Simulation summary

We ran BLYP on AuSbF6 in R-3 and found that its atomic volume is 18.7 Å³/atom.
When Zr6InGa in Pm-3 is calculated with r2SCAN, the atomic volume is 21.7 Å³/atom.
When HfSnSSe3 in P3m1 is calculated with rev-vdW-DF2, the atomic volume is 24.9 Å³/atom.
When ZnCN2 in R-3m (-0.8% isotropic strain within the (11-20) plane) is calculated with r2SCAN, the atomic volume is 10.5 Å³/atom. In experiments on unstrained ZnCN2 (I-42d), the volume is 13.16 Å³/atom (293 K, diffraction).
We ran PBEsol on La4Sc2O9 in Cm and found that its atomic volume is 15.8 Å³/atom.
When BaSiCl6 in Fm-3m is calculated with r2SCAN, the atomic volume is 36.3 Å³/atom.
When PtNiF6 in R-3 (+1.5% isotropic strain within the (10-10) plane) is calculated with SevenNet-0 (machine-learned potential), the atomic volume is 13.1 Å³/atom. Experimentally, unstrained PtNiF6 (R-3) has a volume of 12.00 Å³/atom (diffraction).
We ran rVV10 on Sb3AsS2Se4 in Cm and found that its atomic volume is 26.3 Å³/atom.
When Hf2ZrCN2 in P3m1 is calculated with HSE12s, the atomic volume is 12.0 Å³/atom.
When CaAsPN4 in Cc is calculated with PBEsol, the atomic volume is 12.6 Å³/atom.
When In4RbI5 in I4/m (+2.25% isotropic strain within the (001) plane) is calculated with PET-OMAD-S (machine-learned potential), the atomic volume is 42.5 Å³/atom.
When AlB2-type LuB2 in P6/mmm is calculated with HSE06, the atomic volume is 11.2 Å³/atom. As measured, LuB2 (P6/mmm) has a volume of 11.26 Å³/atom (diffraction).
When L10 TiGa in P4/mmm is calculated with HSE06, the atomic volume is 15.5 Å³/atom.
We ran PBEsol on HgCdZn2S3Se in Amm2 and found that its atomic volume is 22.7 Å³/atom.
We ran MACE-MPA-0 (machine-learned potential) on InAgTe2 in I-42d (-2.4% isotropic strain within the (100) plane) and found that its atomic volume is 34.6 Å³/atom. Experimentally, unstrained InAgTe2 (I-42d) has a volume of 33.02 Å³/atom (diffraction).
When Al4V4Nb3Ta in Pmm2 is calculated with r2SCAN+SOC, the atomic volume is 15.5 Å³/atom.
We ran PBEsol on HfGa2 in P6/mmm and found that its atomic volume is 16.9 Å³/atom. Experiment gives HfGa2 (I41/amd) a volume of 17.36 Å³/atom (diffraction).
When In4AlN5 in Imm2 (+1.2% uniaxial strain along [010]) is calculated with HSE06, the atomic volume is 14.4 Å³/atom.
We ran LDA on SnBr2 in C2/m (+1.5% uniaxial strain along [100]) and found that its atomic volume is 29.4 Å³/atom.
We ran AM05 on Ca2LuWO6 in C2/m and found that its atomic volume is 12.8 Å³/atom.
When NiV2 in P-3m1 is calculated with LDA, the atomic volume is 11.7 Å³/atom.
We ran GFN1-xTB (tight binding) on Ga3AlPAs3 in Pmm2 and found that its atomic volume is 23.1 Å³/atom.
We ran PBEsol on SnZnAsSb in Cc and found that its atomic volume is 27.9 Å³/atom.
We ran SevenNet-l3i5 (machine-learned potential) on Hf4CF3 in Pm-3m and found that its atomic volume is 13.0 Å³/atom.
We ran PBEsol on Al2InP3 in Imm2 (at a pressure of 1 GPa) and found that its atomic volume is 21.7 Å³/atom.
We ran PBEsol on Al3GaAs2PSb in Cm and found that its atomic volume is 23.6 Å³/atom.
When Zn3MgO4 in Cmmm (uniaxially strained by -0.8% along [100]) is calculated with PBEsol, the atomic volume is 9.6 Å³/atom.
When monoclinic ZrO2 in P21/c (uniaxially strained by -2.4% along [010]) is calculated with PBEsol, the atomic volume is 11.6 Å³/atom. Experimentally, unstrained ZrO2 (P21/c) has a volume of 11.70 Å³/atom (diffraction).
When HfGeO4 in Cmmm is calculated with MS-B86bl, the atomic volume is 11.1 Å³/atom. Experiment gives HfGeO4 (I41/a) a volume of 10.34 Å³/atom (diffraction).
When Cd3MgS4 in P3m1 (uniaxially strained by +3% along [0001]) is calculated with PBEsol, the atomic volume is 24.4 Å³/atom.
When Cu3Pt in Pm-3m (+1.2% isotropic strain within the (001) plane) is calculated with PBEsol, the atomic volume is 12.4 Å³/atom.
We ran PET-OMat-S (machine-learned potential) on ScY5N4 in C2/m and found that its atomic volume is 17.7 Å³/atom.